- wurtzite InN in P63mc: PBEsol+D3 formation energy -0.20 eV/atom [observed: formation enthalpy = -4.1 kcal/mol, or -0.0889 eV/atom (298.15 K)]
- TiGeSi2N4O2 in P1: BLYP (remark: doubtful: it includes the strain energy of another functional's geometry) formation energy -1.40 eV/atom
- intermetallic CsKNa2 in P4/mmm: SCAN (remark: doubtful: it includes the strain energy of another functional's geometry) formation energy 0.04 eV/atom
- Cu2AlGaS4 in I-4: r2SCAN+D3(BJ) (remark: doubtful: it includes the strain energy of another functional's geometry) formation energy -0.88 eV/atom
- fluorite-type PtAl2 in Fm-3m: PBEsol+SOC (remark: doubtful: it includes the strain energy of another functional's geometry) formation energy -0.86 eV/atom [observed: formation enthalpy = -252 kJ/mol (quoted from the de Boer and Pretorius compilations)]
- SiGeO4 in P63mc: r2SCAN+D3(BJ) formation energy -2.30 eV/atom
- silver tetrathioarsenate in Pmn21: r2SCAN meta-GGA (remark: doubtful: it includes the strain energy of another functional's geometry) formation energy -0.15 eV/atom
- intermetallic LaPd3Pt2 in P6/mmm: DFT (PBEsol) formation energy -0.61 eV/atom
- Ru2GeSi in P21: AM05 (remark: doubtful: it includes the strain energy of another functional's geometry) formation energy -0.51 eV/atom
- sodium lithium oxide (Na5Li3O4) in P-43m: DFT (PBE) formation energy -1.35 eV/atom
- tungsten molybdenum sulfide (WMo2S6), nanosheet: RPBE formation energy -0.79 eV/atom
- Si4GeC3 in P3m1: DFT-LDA formation energy 0.04 eV/atom
- Co4Si3Ge in R3: SevenNet-l3i5+D3(BJ) (machine-learned potential) formation energy -0.64 eV/atom
- Li4ZrTiSi2O10 in P4mm: MACE-MPA-0 (machine-learned potential) formation energy -2.88 eV/atom
- rock-salt scandium mononitride: DFT (PBEsol) formation energy -2.09 eV/atom [observed: formation enthalpy = -67.5 kcal/mol]
- karrooite (MgTi2O5) in Cmcm: DFT (PBEsol) (remark: doubtful: it includes the strain energy of another functional's geometry) formation energy -3.11 eV/atom [observed: formation enthalpy = -2509 kJ/mol (298 K, NIST-JANAF thermochemical tables)]
- Ge2SeS, nanosheet: DFT (PBE) formation energy -0.22 eV/atom
- rhombohedral Sb2Se3 in R-3m, sheet, 1 layer: r2SCAN+rVV10 (remark: doubtful: it includes the strain energy of another functional's geometry) formation energy -0.22 eV/atom
- manganese thiophosphate in C2/m, nanosheet, 1 layer: optB88-vdW (remark: not the ground state; doubtful: it includes the strain energy of another functional's geometry) formation energy -0.46 eV/atom
- alpha-zirconium monosilicide in Pnma: DFT (PBE) formation energy -0.94 eV/atom [observed: formation enthalpy = -37 kcal/mol (FeB type, 298 K)]
- Rb2NaAgTi2O6 in C2: DFT (PBEsol) formation energy -2.27 eV/atom
- GeSiN2O in Cm: WC (remark: doubtful: it includes the strain energy of another functional's geometry) formation energy -1.12 eV/atom
- Na2LiN3O6 in Imm2: r2SCAN meta-GGA (remark: doubtful: it includes the strain energy of another functional's geometry) formation energy -0.95 eV/atom
- Zr4CrN5 in Immm: DFT (PBEsol) formation energy -1.61 eV/atom
- BiSbSTe2 in R3m: r2SCAN+D3(BJ) (remark: doubtful: it includes the strain energy of another functional's geometry) formation energy -0.27 eV/atom
- CdSnPSb in R3m: DFT (PBE) formation energy -0.05 eV/atom
- LaLu3O4Cl4 in I4mm: SevenNet-l3i5 (machine-learned potential) (remark: doubtful: it relaxed to a cell whose proportions differ from the given one's by over 8%) formation energy -3.09 eV/atom
- CrCTe in Pmn21: RPBE (remark: doubtful: it includes the strain energy of another functional's geometry) formation energy 0.59 eV/atom
- Pb6S5Se in C2/m: DFT (PBE) (remark: doubtful: it includes the strain energy of another functional's geometry) formation energy -0.55 eV/atom
- Fe2AsI in P4mm: PBE+D3(BJ) formation energy 0.02 eV/atom
- TaSnSe4 in P2/m: DFT (PBE) (remark: doubtful: it includes the strain energy of another functional's geometry) formation energy -0.53 eV/atom
- InAlGa2As3Sb in Cm: DFT (PBEsol) formation energy -0.22 eV/atom